| formula | space group | system | lab value | method | remark | result |
|---|---|---|---|---|---|---|
| CuNb$_{3}$O$_{8}$ | P2$_{1}$/c, monoclinic | - | - | vdW-DF3-opt2 | - | enthalpy of formation -2.54 eV atom⁻¹ |
| B1 rubidium chloride | - | - | longitudinal speed of sound = 3.07 km/s (298 K), transverse speed of sound = 1.658 km/s (rock salt, 298 K, Hill average of single-crystal elastic constants, ultrasonic pulse), Debye temperature = 162 K (298 K, from elastic constants, from room-temperature elastic constants) | PBE+D3 | - | speed of sound for longitudinal waves 3.11 km s⁻¹; transverse sound velocity 1.70 km s⁻¹; θ$_{D}$ 164 K |
| Li$_{2}$In$_{2}$SiSe$_{6}$ | Cc, monoclinic | - | - | MS2 | - | enthalpy of formation -0.78 eV atom⁻¹ |
| eulytite (bismuth orthosilicate) | - | - | refractive index = 2.05 (eulytine, at 589 nm) | r2SCAN0 | of the electrons alone, at long wavelengths | refractive index n 1.89; linear birefringence 0.000 |
| HfAu2 | I4/mmm | - | - | BLYP | - | net magnetic moment μ 0.00 μB per atom |
| B2 ScRu | Pm-3m | - | a = 3.203 Å (experimental lattice constant quoted from earlier work) | r2SCAN+rVV10 | - | unit-cell edge length a 3.183 Å |
| rutile-type iridium(IV) oxide | - | - | volume = 10.68 Å³/atom (diffraction) | SCAN | - | V/N 10.6 Å³/atom |
| spinel CuRh$_{2}$S$_{4}$ | Fd-3m, cubic | - | - | HSE06 | - | enthalpy of formation -0.61 eV atom⁻¹ |
| galaxite (manganese(II) aluminate) | - | - | - | B3LYP | in its own antiferromagnetic order | net magnetic moment μ 0.00 μB per atom |
| orthorhombic BaBr2 | Pnma | - | a = 8.276, b = 4.956, c = 9.919 Å (quoted from Brackett et al., on the paper's own axes) | BEEF-vdW | - | unit-cell edge length a 8.447 Å; lattice parameter b 5.100 Å; lattice constant c 10.143 Å |
| Sm$_{4}$GaSbS$_{9}$ | Aea2, orthorhombic | on the r2SCAN structure | band gap = 2.23 eV (orthorhombic) | HLE17 | 4f levels left out | computed band-gap energy 2.59 eV |
| 9R-barium ruthenium trioxide | R-3m, rhombohedral | - | - | LDA | - | computed band-gap energy 0.00 eV |
| tolbachite (copper dichloride) | - | - | - | r2SCANh | in its own antiferromagnetic order | net magnetic moment μ 0.00 μB per atom |
| rock-salt europium sulphide | - | - | Debye temperature = 205 K (NaCl type, diffraction, from X-ray Debye-Waller factors) | r2SCAN+D4 | - | speed of sound for longitudinal waves 4.28 km s⁻¹; transverse sound velocity 2.62 km s⁻¹; θ$_{D}$ 290 K |
| rhombohedral BiFeO3 | R3c | - | volume = 12.36 Å³/atom (296 K, diffraction) | r2SCAN+D3 | - | V/N 12.3 Å³/atom |
| Ru3Sn7 | Im-3m | - | - | PBEsol | - | enthalpy of formation -0.23 eV atom⁻¹ |
| FeB-type titanium monoboride | - | - | formation enthalpy = -160.25 kJ/mol, or -0.83044 eV/atom (298 K) | vdW-DF2 | - | enthalpy of formation -0.69 eV atom⁻¹ |
| cesium triiodogermanate | R3m, rhombohedral | - | a = 8.358, c = 10.61 Å (293 K, diffraction) | HSE06 | - | unit-cell edge length a 8.460 Å; lattice constant c 10.889 Å |
| cubic strontium difluoride | - | - | volume = 15.54 Å³/atom (diffraction) | HSE06 | - | V/N 16.4 Å³/atom |
| Sm$_{2}$Ti$_{2}$O$_{5}$S$_{2}$ | I4/mmm, tetragonal | - | a = 3.819, c = 22.964 Å (diffraction) | PBE | - | unit-cell edge length a 3.837 Å; lattice constant c 23.222 Å |
| rock-salt CaTe | Fm-3m | - | a = 6.35 Å (NaCl type, 298 K) | PBEsol | - | unit-cell edge length a 6.296 Å |
| rock-salt vanadium(III) nitride | - | - | VN (B1, Fm-3m): bulk modulus = 268 GPa (film on MgO substrate, may not reflect bulk value) | r2SCAN, Reuss's bound at 300 K | - | bulk modulus 255 GPa |
| KPb2Cl5 | P21/c | - | - | vdW-DF2 | - | enthalpy of formation -1.68 eV atom⁻¹ |
| tetragonal barium tungsten oxide | - | - | - | LDA | - | ε$_{inf}$ 3.67 |
| B33 ZrNi | Cmcm | - | volume = 16.65 Å³/atom (diffraction) | PET-OMATPES (a learned potential that was trained on r2SCAN), at its own relaxed structure and not DFT's | - | V/N 16.6 Å³/atom |
| CdCl2-type cobaltous chloride | - | - | optical gap = 3.35 eV (single crystal, charge-transfer absorption edge) | r2SCAN+D3 | D3 may have made this false | computed band-gap energy 1.53 eV |
| cubic strontium titanium trioxide | Pm-3m, cubic | - | bulk modulus = 179 GPa | HSE06 | - | bulk modulus 194 GPa |
| BaMn$_{2}$P$_{2}$ | I4/mmm, tetragonal | - | - | vdW-DF2 | - | shear modulus (isotropic average) 29.5 GPa; polycrystalline elastic modulus E 73.8 GPa; isotropic Poisson's ratio 0.250; C11 110 GPa; C12 14.3 GPa; C13 28.4 GPa |
| strontium pyroniobate | Cmc2$_{1}$, orthorhombic | - | - | PBE | - | ε$_{inf}$ 4.65 |
| AuCu3-type uranium trialuminide | - | - | volume = 19.23 Å³/atom (diffraction) | PET-OMATPES (a learned potential that was trained on r2SCAN), at its own relaxed structure and not DFT's | - | V/N 19.6 Å³/atom |
| rock-salt rubidium iodide | - | - | band gap = 6.1 eV (rocksalt) | r2SCAN0 | - | computed minimum direct energy gap 5.84 eV |
| calciotantite (CaTa$_{4}$O$_{11}$) | - | - | band gap = 4.5 eV (optical transmission) | r2SCANh | - | computed band-gap energy 4.95 eV |